Bi2Mo3O12 (space group P21/c); r2SCAN+rVV10, corrected for spin-orbit coupling; E_f -1.88 eV/atom
wurtzite InN; revPBE; bulk modulus B 115 GPa; vs lab value: bulk modulus 139 GPa (wurtzite, X-ray)
Ag2GeS3 (space group Cmc21), on the r2SCAN structure; r2SCAN0; theoretical band gap 2.55 eV; vs lab value: optical gap 2.04 eV (extrapolated as for an indirect gap, at an unstated temperature, by diffuse reflectance, on a polycrystalline sample)
CdSiO3 (space group P21/c); MS2; atomic volume 12.7 Å^3/atom; vs lab value: volume 12.62 Å³/atom (293 K, diffraction)
B4 Mn3 (space group Immm, no. 71); rev-vdW-DF2; E_f -0.42 eV/atom; vs lab value: formation enthalpy -236.4 kJ/mol, or -0.35 eV/atom (orthorhombic, 298 K)
Mn3 S12 Sb4 Sm2 (space group C2/m, no. 12); HSE06+D3 (remark: D3 may have made this false; 4f levels left out); theoretical minimum direct band gap 1.83 eV; vs lab value: optical gap 1.5 eV
o-SiP, at the r2SCAN+rVV10 geometry; HSE06 with spin-orbit coupling; theoretical minimum direct band gap 1.99 eV; vs lab value: band gap 1.71 eV
C2 Ca1 (space group I4/mmm, no. 139); r²SCAN; lattice parameter along the a axis 3.886 Å; cell length c 6.398 Å; vs lab value: a = 3.88 Å